DFT results

With RPA@r²SCAN, we obtain for LiO2 in P42/mnm an energy relative to the Pnnm structure of 172.9 meV/atom.
With DFT-r2SCAN, we obtain for CsAuZnSe2 in Cmme a calculated band gap of 2.24 eV.
Calculations on Tl3AsSe3 in R3m with rev-vdW-DF2 yield a volume of 29.9 Å³/atom. Experimentally, Tl3AsSe3 (R3m) has a volume of 28.50 Å³/atom (diffraction).
With DFT-PBEsol, we obtain for Zr5Ni2Rh in P-4m2 a formation energy of -0.26 eV/atom.
With DFT-PBEsol, we obtain for Sc3CoAg2 in P4/mmm a volume of 17.7 Å³/atom.
Calculations on La2In2SeS5 in Cm (keeping the Y2In2SeS5 lattice) with HSE06+D3 yield a calculated band gap of 1.70 eV.
Calculations on Hf2SnV2Se10 in P-3m1 with DFT (LDA) (remark: doubtful: it includes the strain energy of another functional's geometry) yield a formation energy of -0.80 eV/atom.
Calculations on Cu3AgTiTe4 in I222 with GLLB-SC yield a calculated smallest direct gap of 1.778 eV.
Calculations on Cu4Hg2SiGeS4Se4 in P1 (external pressure of 4 GPa) with DFT-HSE06 yield a volume of 20.3 Å³/atom.
With SCAN+rVV10, we obtain for SrNiBr6 in R-3 a calculated smallest direct gap of 0.648 eV.
With DFT-r2SCAN, we obtain for Ag4TeO4S in P213 a hole mass (harmonic mean over directions) of 3.359 m_e.
Calculations on Sr2PtAl in R3m with MACE-MPA-0 (machine-learned potential) yield a formation energy of -0.66 eV/atom.